Computed values

Hg₃BeS₄ in P1, aluminum on the mercury site (AlHg) (site 3 of 3), 1 in 12
functional: r2SCAN
unit-cell parameter a: 3.999 Å
b: 6.941 Å
unit-cell parameter c: 6.922 Å
mean dopant–neighbour distance over the 4 closest atoms: 2.266 Å
change in average atomic volume: 0.162 %

(0 0 1)-oriented RhCa₂F₈ surface in C2/m, 12.7 Å film
functional: HSE06
E_vac − E_CBM: 5.91 eV

Bi₂SnBa₂ in P4/mbm
functional: r2SCAN
formation enthalpy: -0.82 eV/atom

(0 1 0)-oriented ordered CdS₀.₇₅Te₀.₂₅ surface in Cm, 10.6 Å film
functional: HISS+SOC
E_vac − E_CBM: 3.81 eV

ordered AlP₀.₈Sb₀.₂ in Cm, neutral vacancy on the phosphorus sublattice (VP) (site 3 of 4), 50-atom cell
functional: HSE06
mean outward displacement of first-shell atoms from the defect site: -0.146 Å
maximum host-atom displacement: 0.593 Å

WTaN in P4/nmm, niobium on the tantalum site (NbTa), 1 in 8
functional: WC
remark: doubtful: it includes the strain energy of another functional's geometry
energy of substitution: -0.09 eV

Sc₅AsTe₅ in C2/m
functional: PET-OMat-S (machine-learned potential)
formation enthalpy: -1.24 eV/atom

InS (indium monosulfide) in R3̄m, freestanding sheet, 3 layers
functional: LDA
calculated electronic band gap: 1.01 eV
experimental value: bulk InS (orthorhombic, Pnnm): band gap 2.11 eV (single crystal, 10 K, optical absorption)

Rh₆LaSe₈ in R3̄, neutral selenium-on-rhodium antisite (SeRh), 30-atom cell
functional: optB88-vdW
density of states within about 0.4 eV of the Fermi energy: 0.476 states/eV per atom

(0 0 1)-oriented Al₂GaPAs₂ surface in Immm, 17.0 Å film
functional: PBEsol
calculated electronic band gap: 0.00 eV

CaGa4O7 in C2/c, V substituting for Ga (site 2 of 2), 1 in 8
functional: PBEsol
net spin magnetization integrated over the cell: 1.944 Bohr magnetons
maximum atom-resolved spin moment: 1.381 Bohr magnetons

(112̄0)-oriented AuPt₂Ru surface in R3̄m, 6.9 Å film
functional: r2SCAN
surface energy: 2.01 J/m^2

Ir₅MnMg₂B₂ in P4/mbm
functional: r2SCAN
remark: not the ground state
density of states within about 0.4 eV of the Fermi energy: 0.357 states/eV per atom
spin polarisation near the Fermi level: 23.18 %
maximum atom-resolved spin moment: 3.496 Bohr magnetons

PtSn₃S₄Se₄ in P3m1, neutral vacancy on the platinum sublattice (VPt), 48-atom cell
functional: PBEsol
remark: doubtful: the moment doesn't fit the electron count, so bands are partly filled on this k-mesh
net spin magnetization integrated over the cell: 1.08 Bohr magnetons
maximum atom-resolved spin moment: 0.141 Bohr magnetons

(0 0 1)-oriented tetragonal scheelite lutetium niobate surface, 8.1 Å film
functional: MS1
remark: doubtful: it includes the strain energy of another functional's geometry
surface energy: 0.87 J/m^2

ordered In₀.₂₅Ga₀.₂₅Al₀.₅P in I4̄2m, germanium on the aluminum site (GeAl), 1 in 16
functional: LDA
remark: doubtful: it includes the strain energy of another functional's geometry
energy of substitution: 2.11 eV

CoGa2 in Cmcm
functional: r2SCAN
cell volume per atom: 13.4 Å³/atom

AgC₄N₃ (silver tricyanomethanide) in Ima2
functional: HSE06+D3
calculated width of the largest electronic gap close to EF: 4.873 eV
calculated HOMO-LUMO gap: 4.873 eV

(0 1 0)-oriented Cu₃Ag₇ surface in Amm2, 4.0 Å film
functional: PBEsol
density of states within about 0.2 eV of the Fermi energy: 0.346 states/eV per atom

(0 0 1)-oriented Ga₂Nb₃C surface in P4₁32, 3.5 Å film
functional: HISS+SOC
remark: doubtful
work function Φ: 3.96 eV

SnCdNa₂S₄ in I4̄
functional: r2SCAN-L
remark: doubtful: it includes the strain energy of another functional's geometry
formation enthalpy: -0.94 eV/atom

(0 1 0)-oriented Ga₄NP₂As surface in Cm, 9.3 Å film
functional: PBEsol
calculated Eg^dir: 1.085 eV

CoPdO₂ delafossite, copper on the palladium site (CuPd), 1 in 7
functional: AM05+U
remark: doubtful: the average over energy may be far from the value at the Fermi level itself, and can even change the other way
density of states within about 0.4 eV of the Fermi energy: 0.194 states/eV per atom

Ruddlesden–Popper Sr3Ti2O7 in I4/mmm, Sn substituting for Ti, 1 in 8
functional: HSE06
remark: doubtful: it includes the strain energy of another functional's geometry
energy of substitution: 5.29 eV

RbFrO₄ in C2/m
functional: HSEsol
remark: doubtful: the cell isn't fully relaxed
density of states within about 0.4 eV of the Fermi energy: 0.761 states/eV per atom

BaAg2Sn3 in P6/mmm, neutral Ba vacancy, 36-atom cell
functional: vdW-DF3-opt1
density of states within about 0.4 eV of the Fermi energy: 0.378 states/eV per atom

(1 0 0)-oriented Pd₂NpSi₂ surface in I4/mmm, 4.0 Å film
functional: HISS
remark: not the ground state
density of states within about 0.2 eV of the Fermi energy: 0.511 states/eV per atom
spin polarisation near the Fermi level: -2.64 %
maximum atom-resolved spin moment: 3.801 Bohr magnetons

Au₂InSb in P6̄m2
functional: MACE-MPA-0 (machine-learned potential)
formation enthalpy: -0.15 eV/atom

Mg5VRh6 in Cmmm
functional: r2SCAN
formation enthalpy: -0.55 eV/atom

Ga3Al4BN8 in Cm, neutral Al vacancy (site 2 of 3), 32-atom cell
functional: r2SCAN
mean outward displacement of first-shell atoms from the defect site: 0.168 Å

ordered Mg₀.₂₅Cd₀.₅Zn₀.₂₅Te in Cm
functional: HSEsol
calculated electronic band gap: 1.89 eV

ordered Cd₀.₂₅Zn₀.₇₅S₀.₅Se₀.₅ in P4̄m2, neutral vacancy on the zinc sublattice (VZn) (next to 4 Se), 32-atom cell, from the pure elements
functional: HSE06
remark: doubtful: it includes the strain energy of another functional's geometry
E_f: 4.53 eV